monoclinic Ag₂CO₃ by PBEsol -> a-axis length 3.131 angstrom, b-axis lattice constant 9.591 angstrom, c-axis lattice parameter 4.940 angstrom, calculated density 6.201 g/cm3, mean nearest-neighbour (NN) spacing 1.589 angstrom, conventional unit cell angle β 95.57 degrees; vs expt.: a = 4.852, b = 9.553, c = 3.255 Å (diffraction structure refinement, on the paper's own axes), density = 6.08 g/cm³ (298 K)